DFT results

We ran SCAN on ordered Ga0.5Al0.5BN2 (space group Amm2) and found that its calculated direct gap E_g,dir is 3.707 eV.
We ran AM05 on CuSiAsS (space group R3m) and found that its calculated direct gap E_g,dir is 0.378 eV.
We ran DD-RSH-CAM on BeCd2O3 (space group Imm2) (ε_biax = -2.4% in the (001) plane, all other strains zero) and found that its calculated direct gap E_g,dir is 3.014 eV.
When Te4Sb3AsSe2 (space group Cm) is calculated with HSE06+D3(BJ), the calculated direct gap E_g,dir is 0.298 eV and the reciprocal of the direction-averaged inverse hole effective mass is 0.180 m₀.
We ran GW (G0W0 from r2SCAN) on ScBiO3 (space group R-3) and found that its calculated direct gap E_g,dir is 3.345 eV.
When Cu2SiS2Te (space group Imm2) (external pressure of 16 GPa) is calculated with DFT-r2SCAN, the calculated direct gap E_g,dir is 1.182 eV.
When ordered In0.25Al0.75P0.5Sb0.5 (space group R3m) is calculated with HSE12s, the calculated direct gap E_g,dir is 1.160 eV.
We ran DFT-HSE06 on stannite CuZn2InS4 (space group I-42m) (+0.8% axial strain in the [110] direction) and found that its calculated direct gap E_g,dir is 2.042 eV, its strain energy is 0.344 meV per atom and its σ_uniaxial (tensile > 0) is 0.660 GPa.
When InAlBP3 (space group Pmn2_1) is calculated with DFT-HSE06, the calculated direct gap E_g,dir is 1.224 eV.
We ran r2SCANh on C3S2 (space group Cmce) (external pressure of 0.5 GPa) and found that its calculated direct gap E_g,dir is 2.694 eV.
We ran DFT-PBEsol on ordered CuGaSe1.5Te0.5 (space group C2) (under +1.2% shear between [100] and [010]) (remark: doubtful: the gap is so narrow that the bands may be crossed or inverted) and found that its calculated direct gap E_g,dir is 0.136 eV.
Experimentally, Al1.5Ga0.5O3 (alloy, R-3c) has a band gap of 7.88 eV (film, XPS energy-loss onset). When ordered Al1.5Ga0.5O3 (space group Pc) (+2% axial strain in the [010] direction) is calculated with DFT (LDA), the calculated direct gap E_g,dir is 4.395 eV.
When SnPbSi2O8 (space group Cmmm) (on the lattice of SnGeSi2O8) is calculated with sX-LDA, the calculated direct gap E_g,dir is 4.054 eV.
We ran TASK on GaAl5SbAs5 (space group P3m1) and found that its calculated direct gap E_g,dir is 1.106 eV.
When Na2LaBiTeS3 (space group Pm) (+0.5% axial strain in the [001] direction) is calculated with GW (G0W0 from r2SCAN), the calculated direct gap E_g,dir is 2.960 eV.
When CaZn3SeTe3 (space group R3m) is calculated with DD-RSH-CAM, the calculated direct gap E_g,dir is 2.753 eV.